{"compound": "W3MoO12", "space_group": "P4mm", "method": "PBEsol", "lattice constant a [Å]": 5.300, "lattice constant c [Å]": 7.923}
{"compound": "Ti2CN", "space_group": "Pmmn, orthorhombic", "method": "PBEsol", "lattice constant a [Å]": 3.004, "lattice constant b [Å]": 4.245, "lattice constant c [Å]": 6.022}
{"compound": "SiC", "space_group": "P3m1, trigonal", "system": "N_C center (site 1 of 5), sublattice concentration 1/20", "method": "r²SCAN", "lattice constant a [Å]": 3.074, "lattice constant c [Å]": 12.55, "mean distance from the doped site to its 4 nearest neighbours [Å]": 1.920, "change in volume per atom [%]": -0.537}
{"compound": "wurtzite GaAs", "space_group": "P63mc, hexagonal", "method": "PBEsol", "lattice constant a [Å]": 3.986, "lattice constant c [Å]": 6.573, "expt.": "a = 3.989, c = 6.564 Å (powder)"}
{"compound": "TiPdGe", "space_group": "P-62m, hexagonal", "method": "PBEsol", "lattice constant a [Å]": 6.557, "lattice constant c [Å]": 3.686, "density [g/cm³]": 8.237, "mean distance to the nearest neighbour [Å]": 2.550, "shortest distance between two atoms [Å]": 2.467, "expt.": "a = 6.603, c = 3.7 Å (X-ray diffraction)"}
{"compound": "K2ClBr", "space_group": "P4/mmm", "method": "PBE", "lattice constant a [Å]": 4.636, "lattice constant c [Å]": 6.556, "density [g/cm³]": 2.281, "mean distance to the nearest neighbour [Å]": 3.278, "shortest distance between two atoms [Å]": 3.278}
{"compound": "K2PtCl4", "space_group": "P4/mmm, tetragonal", "method": "r²SCAN", "lattice constant a [Å]": 7.032, "lattice constant c [Å]": 4.126, "expt.": "a = 6.99, c = 4.13 Å (K2PtCl4 type)"}
{"compound": "ilmenite-type CaSnO3", "method": "r²SCAN", "lattice constant a [Å]": 5.516, "lattice constant c [Å]": 15.34, "density [g/cm³]": 5.099, "mean distance to the nearest neighbour [Å]": 2.107, "mean distance from Ca to its 6 nearest neighbours [Å]": 2.379, "expt.": "a = 5.487, c = 15.287 Å (diffraction); CaSnO3 (perovskite type, Pnma): density = 5.572 g/cm³ (X-ray cell volume)"}
{"compound": "TaAs", "space_group": "P-6m2, hexagonal", "system": "+1.5% biaxial strain in the (0001) plane", "method": "PBE", "lattice constant a [Å]": 3.468, "lattice constant c [Å]": 3.446}
{"compound": "Ti2NbTa2C5", "space_group": "R3m, rhombohedral", "system": "B_C center (next to 3 Nb and 3 Ta), x_B = 6.67%", "method": "PBEsol", "lattice constant a [Å]": 3.114, "lattice constant c [Å]": 38.02, "mean distance from the doped site to its 6 nearest neighbours [Å]": 2.240, "change in volume per atom [%]": 0.560}
{"compound": "Tl3Br2I", "space_group": "P-6m2", "method": "PBEsol", "lattice constant a [Å]": 4.541, "lattice constant c [Å]": 12.37}
{"compound": "Li2Cr3TeO8", "space_group": "R-3m, rhombohedral", "system": "In_Cr center, sublattice concentration 1/6", "method": "PBEsol", "lattice constant a [Å]": 5.931, "lattice constant c [Å]": 15.33, "mean distance from the doped site to its 6 nearest neighbours [Å]": 2.170, "change in volume per atom [%]": 3.637}